Simulation summary

With HSE06+D3, we obtain for FePb4S14Sb6 (space group P2_1/c, no. 14) (remark: D3 may have made this false) a spin moment of Fe of 3.45 μB.
Calculations on schafarzikite (FeO4Sb2) with optB86b-vdW yield a spin moment of Fe of 3.32 μB. When FeO4Sb2 (P42/mbc) is measured, the ordered moment is 3.8 μB (for Fe, 4.2 K).
Calculations on BaFe12O19 (space group P63/mmc) with PBE+D3 (remark: D3 may have made this false) yield a spin moment of Fe of 3.54 μB and a spin moment of O of 0.39 μB. When it is measured, the ordered moment is 4.27 μB (single crystal, for Fe, 4 K, single-crystal neutron diffraction).
Calculations on tetragonal FeTe (space group P4/nmm) with vdW-DF2 yield a spin moment of Fe of 2.60 μB. In the lab, it shows an ordered moment of 2 μB (for Fe, approximate, slightly off-stoichiometric).
Calculations on Ca3Fe2O12Si3 (space group Ia-3d, no. 230) with vdW-DF2 yield a spin moment of Fe of 3.84 μB.
Calculations on beta-FeO4S with vdW-DF3-opt2 yield a spin moment of Fe of 3.30 μB. Measurements on FeO4S (CrVO4 type, Cmcm) find an ordered moment of 4.1 μB (for Fe).
With vdW-DF2, we obtain for epsilon-FeSi (space group P213) a spin moment of Fe of 0.00 μB.
Calculations on FeLiO4P (space group Pnma, no. 62) with BEEF-vdW yield a spin moment of Fe of 3.36 μB. Experimentally, FeLiO4P (Pnma) has an ordered moment of 4.09 μB (olivine, orthorhombic, for Fe, quoted from earlier work).
Calculations on spinel Fe2GeO4 with HSE06 yield a spin moment of Fe of 3.49 μB. Measurements on it find an ordered moment of 3 μB (for Fe, give or take 0.1, in a non-coplanar order with six propagation vectors, by neutron diffraction, on a single crystal).
With r2SCAN+D4, we obtain for PrFe4P12 (space group Im-3) (remark: 4f moments left out) a spin moment of Fe of 0.00 μB.
Calculations on NaFeO2 (space group Pna21) with r2SCAN yield a spin moment of Fe of 3.53 μB. Experimentally, it has an ordered moment of 4.2 μB (β, for Fe, 290 K).